compound  symmetry  case  functional  computed smallest direct gap [eV]  lab value
Cu2WS2Se2  P2  -  rev-vdW-DF2  1.415  -
ZnSn3O4  P4mm, tetragonal  at 1.5 GPa  HSE06@PBE  2.233  -
La3LuO6  Cm, monoclinic  -  HSEsol  5.354  -
Ga2TeSe  P-3m1, trigonal  under uniaxial strain of -2.4% in the [0001] direction  HSE06  0.943  GaTe0.5Se0.5 (alloy, monoclinic, C2/m): band gap 1.8 eV (nanostructure, photoluminescence)